Computed values

vdW-DF2 predicts that Te2 Zr1 in P-3m1 (remark: without LO-TO splitting) has a highest zone-center phonon frequency of 184 cm⁻¹.
DFT (PBEsol) gives C1 Ge1 Pb2 in Cm (-1% (100) biaxial strain) a mean in-plane stress, positive in tension of -0.853 GPa.
vdW-DF-C09 predicts that ordered Mg0.75Zn0.25O in C2/m (-3.6% (001) biaxial strain, out-of-plane dimension fixed) (remark: doubtful) has a hole mass (harmonic mean over directions) of 1.481 m_e.
r2SCAN meta-GGA gives Al1 Nb1 Ru2 in Fm-3m (1.5 GPa) a density of states within about 0.2 eV of the Fermi level of 0.042 states/eV per atom.
PET-MAD-S 1.6+D3(BJ) (machine-learned potential) predicts that Al1 Ga2 In1 Se4 in P3m1 (remark: without LO-TO splitting) has a highest zone-center phonon frequency of 400 cm⁻¹.
DFT (PBEsol) predicts that Al1 In1 N4 Sc2 in Pmm2 (-1.6% (001) biaxial strain) (remark: doubtful) has a mean electron effective mass of 0.54 electron masses.
MACE-MPA-0+D3(BJ) (machine-learned potential) gives CdIn2SnO6 in P-3m1 a bulk modulus of 147 GPa.
DFT (PBE) gives Br1 Ni2 P1 in R3m (in the unit cell of Cu2PBr) a density of states within about 0.2 eV of the Fermi level of 1.160 states/eV per atom, a mean Fermi velocity of 2.324 10⁵ m/s, a spin polarisation near the Fermi level of -38.20 % and a largest spin moment on one atom of 0.665 μB.
PBE+D3(BJ) gives Al1 Lu1 O3 in P3m1 a formation energy of -3.20 eV per atom.
rVV10 gives PbB2GeO6 in R-3 (-1.5% biaxial strain in the (0001) plane, other dimensions held) a calculated band gap of 3.59 eV.
DFT (PBE) gives Fe1 Pt1 Si4 in R-3m (in the unit cell of FeNiSi4) a density of states within about 0.2 eV of the Fermi level of 0.388 states/eV per atom.
DFT (PBEsol) predicts that Hf1 O6 Sr1 Ti2 in P4/mmm (remark: doubtful: it includes the strain energy of another functional's geometry) has a formation energy of -2.82 eV per atom.
LAK predicts that CsI in Pm-3m (on the lattice of CsBr) (remark: without LO-TO splitting) has a highest zone-center phonon frequency of 97 cm⁻¹. In experiments on unstrained CsI (Pm-3m), the highest zone-centre phonon is 63.7 cm⁻¹ (give or take 1.7).
MACE-MPA-0 (machine-learned potential) gives Co1 Fe3 Pt1 in P4mm a bulk modulus of 199 GPa.
DFT (PBE) gives IrPtSi2 in Pmn21 (on the lattice of IrNiSi2) a mean distance to the nearest neighbour of 2.372 Å and a mean distance from the Pt site to its 10 nearest neighbours of 2.589 Å.
PET-MAD-S 1.6 (machine-learned potential) predicts that Pb2SnS4 in Ama2 (remark: without LO-TO splitting) has a highest zone-center phonon frequency of 344 cm⁻¹.